Task: estimate the PBE result for orthorhombic Sn8CoAu in #21.
Answer: volume 25 Å³/atom

Task: estimate the HSE03 result for an atomically thin sheet of IrCoCl6 (+1.5% in-plane biaxial strain).
Answer: theoretical band gap 2.2 eV

Q: What does PBEsol give for rhombohedral InTi3O6 in #146?
A: The magnetic moment is 0.3 μB/atom.

Q: What does rigid-ion Morse (force field) give for rhombohedral manganese metagermanate in #161 ((0001) biaxial strain, ε = -2.4%)?
A: The volume is 10 Å³/atom.
Experimentally, unstrained MnGeO3 (Pbca) has a volume of 12.07 Å³/atom (diffraction).

Task: estimate the PET-OMat-S+D3(BJ) (machine-learned potential) result for LiNbO3-type zinc metagermanate in #161 ((10-10) biaxial strain, ε = -1%).
Answer: energy relative to the unstrained cell 2.153 meV/atom and mean in-plane stress, positive in tension -3.619 GPa

Task: estimate the revTPSS result for rhombohedral gallium(II) sulfide in #160 (remark: doubtful: it includes the strain energy of another functional's geometry).
Answer: formation energy -0.6 eV/atom
Measurements on GaS (P63/mmc) find a formation enthalpy of -209.2 kJ/mol (298 K).

Task: estimate the EAM (force field) result for orthorhombic Mo2W in #69 (uniaxial [001] strain of -1%).
Answer: energy relative to the unstrained cell 1.705 meV/atom and uniaxial stress, positive in tension -3.461 GPa

Q: What does WC give for L12 PtFe3 in #221?
A: The magnetic moment is 2.0 μB/atom.
As measured, PtFe3 (Pm-3m) has a saturation moment per atom of 2.2 μB (Cu3Au (L1_2) type, ordered, extrapolated to 0 K, magnetization).

Task: estimate the PBEsol result for tetragonal molybdenum borocarbide in #119 (biaxially strained by +2% in the (001) plane, cell otherwise fixed).
Answer: mean distance to the nearest neighbour 2.100 Å, shortest distance from Mo to its first shell of neighbours 2.301 Å and longest distance from Mo to its first shell of neighbours 2.454 Å

Task: estimate the r2SCAN result for hexagonal SnAgLa3S7 in #173.
Answer: formation energy -1.8 eV/atom

Q: What does HSE06@PBE give for rock-salt potassium chloride in #225?
A: The theoretical band gap is 6.5 eV.
When it is measured, the band gap is 8.5 eV (NaCl structure, approximate value).

Task: estimate the CHGNet 0.3.0 (machine-learned potential) result for trigonal Al2Ga4N3P3 in #156 ((0001) biaxial strain, ε = +1%).
Answer: energy relative to the unstrained cell 1.172 meV/atom and mean in-plane stress, positive in tension 1.186 GPa

Q: What does PBEsol give for trigonal In2NP in #156?
A: The volume is 20 Å³/atom.

Q: What does PBEsol give for orthorhombic TaPb2ScO6 in #25 (Pmm2 chemical order, 67% hetero-pairs) (remark: doubtful)?
A: The hole mass (harmonic mean over directions) is 0.691 m_e.

Task: estimate the PBE+U result for Ca4Ni3F14 in P-62m.
Answer: volume 12 Å³/atom

Task: estimate the PBEsol result for orthorhombic SnAg2BaS4 in #23 ((001) biaxial strain, ε = +0.5%) (remark: doubtful: the gap is so narrow that the bands may be inverted).
Answer: electron effective mass 0.30 m_e

Q: What does SevenNet-l3i5 (machine-learned potential) give for Mg3Zn2O5 in C2/m (-1.5% uniaxial strain along [001])?
A: The energy relative to the unstrained cell is 1.687 meV/atom and the uniaxial stress, positive in tension is -3.609 GPa.

Q: What does PBEsol give for trigonal Li5NaP2 in #156?
A: The lattice constant a is 4.274 Å, the lattice constant c is 8.016 Å, the density is 1.566 g/cm³, the mean distance to the nearest neighbour is 2.513 Å, the shortest distance from Na to its first shell of neighbours is 2.689 Å and the longest distance from Na to its first shell of neighbours is 2.949 Å.

Task: estimate the MACE-MPA-0 (machine-learned potential) result for rhombohedral AlInSe3 in #167.
Answer: elastic constant C44 14.45 GPa, Poisson's ratio (Hill average) 0.393, longitudinal speed of sound in a polycrystal 3.555 km/s, transverse speed of sound in a polycrystal 1.494 km/s and elastic Debye temperature 175.6 K

Task: estimate the WC result for monoclinic Pt3Pd3FeMn in #10.
Answer: magnetic moment 1.1 μB/atom

Q: What does WC give for trigonal NbHf2 in #164?
A: The density of states within about 0.2 eV of the Fermi level is 0.997 states/eV per atom.

Q: What does PBEsol give for orthorhombic LaOH in #70?
A: The electron effective mass is 0.55 m_e.

Task: estimate the PBE result for zinc-blende SiGe in #216.
Answer: theoretical smallest direct gap 1.286 eV

Task: estimate the PET-MAD-S 1.6 (machine-learned potential) result for orthorhombic GeSi3O8 in #42 (at p = 12 GPa).
Answer: volume 17 Å³/atom